Calculated properties

[HSE] silver metavanadate (AgVO3) [R3c, No. 161]: calculated lowest direct bandgap = 2.92 eV
[r²SCAN] thorium oxyselenide (ThOSe) [P4/nmm, No. 129]: calculated lowest direct bandgap = 1.23 eV [experimental value: band gap = 1.65 eV (single crystal, single-crystal optical absorption)]
[HSE] Bi2IrRhZr2 [I-42d, No. 122]: calculated lowest direct bandgap = 1.42 eV
[r2SCAN+rVV10] TaNbO4Cl2 [P21/m], no spin: calculated lowest direct bandgap = 3.17 eV
[r2SCAN+rVV10] LiNa2ICl4 [C2/m, No. 12]: calculated lowest direct bandgap = 1.59 eV
[r2SCAN+rVV10] LaIBr2 [Pmmn, No. 59]: calculated lowest direct bandgap = 2.93 eV
[HSE] potassium iodide (KI) [Fm-3m, No. 225]: calculated lowest direct bandgap = 5.03 eV [experimental value: band gap = 6.3 eV (rocksalt, 80 K, direct, Γ15(3/2)-Γ1 interband threshold, optical absorption)]
[HSE] monoclinic gallium(III) sulfide [Cc, No. 9]: calculated lowest direct bandgap = 2.98 eV [experimental value: band gap = 3.4 eV]
[HSE] YbClF [P4/nmm, No. 129]: calculated lowest direct bandgap = 3.25 eV
[HSE] SrHfO3 [P4/mbm]: calculated lowest direct bandgap = 5.47 eV [experimental value: SrHfO3 (Pnma): band gap = 6.1 eV (film, spectroscopic ellipsometry)]
[HSE] WNa2S4 [I-42m, No. 121]: calculated lowest direct bandgap = 2.24 eV
[HSE] Li4HgP2 [Immm]: calculated lowest direct bandgap = 1.89 eV
[PBE0] ZnMg2TeO6 [P-1, No. 2]: calculated lowest direct bandgap = 5.15 eV, mass density = 5.02 g cm⁻³
[HSE] YSGG garnet: calculated lowest direct bandgap = 5.51 eV
[HSE] CuLiGeS3 [Cmc2_1, No. 36]: calculated lowest direct bandgap = 0.57 eV
[HSE] sodium arsenide (Na3As) [P6_3/mmc, No. 194]: calculated lowest direct bandgap = 0.78 eV